DFT results

We ran PBEsol on the (110) surface of TaV2Ru [F-43m] (8.6 Å film) and found that its N(E) within ~0.2 eV of E$_{F}$ is 1.089 states/eV per atom.

We ran r2SCAN on a neutral missing Br atom (v$_{Br}$) in Fr$_{2}$PoCl$_{4}$Br$_{2}$ [I4/mmm] (supercell size: 36 atoms) and found that its net μ$_{spin}$ per cell is 0.998 Bohr magnetons and its largest on-site spin moment is 0.328 Bohr magnetons.

We ran HISS+SOC on the (11-20) surface of Ti2SnO6 [P-31m] (10.0 Å film) and found that its IP is 9.26 eV.

We ran r2SCAN+D3(BJ) on a two-dimensional (2D) nanosheet of ordered W$_{0.4}$Mo$_{0.6}$S$_{1.2}$Se$_{0.8}$ [Cm] (1 monolayer) and found that its mean NN distance is 2.432 Å, its out-of-plane distance between the outermost atoms is 3.475 Å, its unit-cell parameter a is 3.224 Å and its lattice parameter b is 27.88 Å.

We ran PBEsol on a film, in (10$\bar{1}$1) orientation, of Co$_{5}$Te$_{6}$ (t ≈ 11 Å, outermost Te atoms replaced with Se) and found that its vacuum work function is 4.75 eV.

When a (101)-oriented surface of Sc$_{5}$IrZn$_{4}$ [P4/mmm] (12.8 Å slab) is calculated with r2SCAN+rVV10, the surface formation energy is 1.86 J m-2.

When V substituting for Mn in TiMnCu4In2 [P4/mmm] (1 in 4) is calculated with PBEsol, the unit-cell parameter a is 4.363 Å, the lattice constant c is 6.068 Å, the mean dopant–neighbour distance over the 8 closest atoms is 2.658 Å and the relative change in mean atomic volume is 0.067 %.

When a neutral Ta antisite on the vanadium site (Ta$_{V}$) (site 3 of 4) in HfTa$_{3}$V$_{8}$ [P3m1] (vs. pure elements, 36 atoms/cell) is calculated with SevenNet-l3i5 (machine-learned potential), the defect formation energy is 0.58 eV.

When a (100) slab of HgSnTe₄Tl₂ [I4̄2m] (4.2 Å thick layer) is calculated with r2SCAN, the surface formation energy is 0.22 J m-2.

We ran r2SCAN on SnZrPtSTe$_{4}$Se [Cm] and found that its elastic-constant Debye temperature T$_{D}$ is 163.8 K.

When a (010)-oriented surface of Hf$_{2}$PdSi$_{2}$ [C2/m] (7.8 Å slab) is calculated with PBEsol, the vacuum work function is 4.40 eV.

We ran r2SCAN on a (11$\bar{2}$0)-oriented surface of Ir$_{2}$RhCo$_{3}$ [P3m1] (6.6 Å slab) and found that its vacuum work function is 4.51 eV.

When Ba2NiGe [R3m] is calculated with PBEsol (remark: without LO-TO splitting), the top zone-centre optical mode is 193 cm^-1.

When Pd2AuBi4 [R-3m] is calculated with r2SCAN, the N(E) within ~0.2 eV of E$_{F}$ is 0.396 states/eV per atom.

When a neutral missing O atom (v$_{O}$) (site 1 of 5) in Ca$_{4}$Bi$_{6}$O$_{13}$ [Amm2] (vs. pure elements, 46 atoms/cell) is calculated with r2SCAN+D3(BJ), the defect formation energy is 2.20 eV.

When a vanadium atom occupying an Y lattice site in tetragonal YSi$_{2}$ (substituted fraction x = 1/10) is calculated with SCAN+rVV10 (remark: doubtful: it includes the strain energy of another functional's geometry), the substitution energy is 3.30 eV.

When a two-dimensional (2D) nanosheet of AgSb$_{2}$F$_{12}$ [P$\bar{1}$] (2L) is calculated with HSEsol+SOC, the vacuum work function is 10.26 eV.

We ran r2SCAN+D3(BJ) on MgV2O4 [I41/amd] (remark: not the ground state) and found that its N(E) within ~0.4 eV of E$_{F}$ is 0.510 states/eV per atom, its near-E$_{F}$ spin polarization is 99.38 % and its largest on-site spin moment is 1.642 Bohr magnetons. In experiments on it, the ordered moment is 0.7 μB (for V, neutron diffraction).

When a Pd atom occupying an Ag lattice site (Pd$_{Ag}$) in CaAg$_{2}$O$_{4}$ [I4$_{1}$/a] (substituted fraction x = 1/8) is calculated with AM05 (remark: doubtful: it includes the strain energy of another functional's geometry), the substitution energy is -0.63 eV.

We ran PBEsol on Ta$_{2}$Ru$_{5}$As [Pbam] (remark: without LO-TO splitting) and found that its top zone-centre optical mode is 281 cm^-1.

When a (001)-oriented surface of YGaF$_{6}$ [Fm$\bar{3}$m] (12.2 Å slab) is calculated with BLYP, the IP is 8.07 eV.

We ran r2SCAN on Na$_{2}$CdSiSe$_{4}$ [I$\bar{4}$2m] and found that its electron band mass is 0.23 mₑ.

We ran r2SCAN on the (110) surface of TiV2Mo [Fm-3m] (6.5 Å film) and found that its mean NN distance is 2.575 Å, its film thickness t from the outermost nuclear positions is 4.516 Å and its shortest interatomic distance d$_{min}$ is 2.541 Å.

We ran HSEsol on the (010) surface of Sc5GaN6 [C2/m] (14.1 Å film) and found that its calculated band gap is 1.54 eV.

We ran HSE06 on SnPb3Se2Te2 [Fmm2] and found that its calculated band gap is 0.43 eV.

When a (11-20) film of GdCuO2 (about 7 Å thick (on the ordered crystal's own axes)) is calculated with r2SCAN, the electron affinity (EA) is 1.68 eV.

We ran WC on a (001)-oriented surface of ScCu$_{2}$Si [Cmcm] (9.5 Å slab) and found that its vacuum work function is 3.65 eV.

We ran DD-PBE0 on Rb$_{2}$LiFeF$_{6}$ [Fm$\bar{3}$m] and found that its calculated widest gap in the density of states around E$_{F}$ is 8.166 eV, its calculated highest occupied to lowest unoccupied eigenvalue gap is 8.166 eV and its largest on-site spin moment is 4.424 Bohr magnetons.

When a film, in (110) orientation, of LaSb (with a thickness of about 15 Å) is calculated with vdW-DF3-opt2 (remark: doubtful), the N(E) within ~0.2 eV of E$_{F}$ is 0.471 states/eV per atom.

We ran r2SCAN on a (100)-oriented surface of RhCuSe$_{4}$ [P2/m] (14.4 Å slab) and found that its mean NN distance is 2.403 Å, its film thickness t from the outermost nuclear positions is 13.08 Å and its shortest interatomic distance d$_{min}$ is 2.359 Å.

When an As atom occupying a Ti lattice site (As$_{Ti}$) in MoSi2-type Ti$_{2}$Pd (substituted fraction x = 1/18) is calculated with r2SCAN+SOC, the substitution energy is -0.42 eV.

When a neutral N interstitial in Nb2MoCrN4 [C2/m] (32-atom cell) is calculated with PBEsol (remark: doubtful: the cell isn't fully relaxed), the N(E) within ~0.4 eV of E$_{F}$ is 0.343 states/eV per atom, the net μ$_{spin}$ per cell is 0.044 Bohr magnetons and the largest on-site spin moment is 1.750 Bohr magnetons.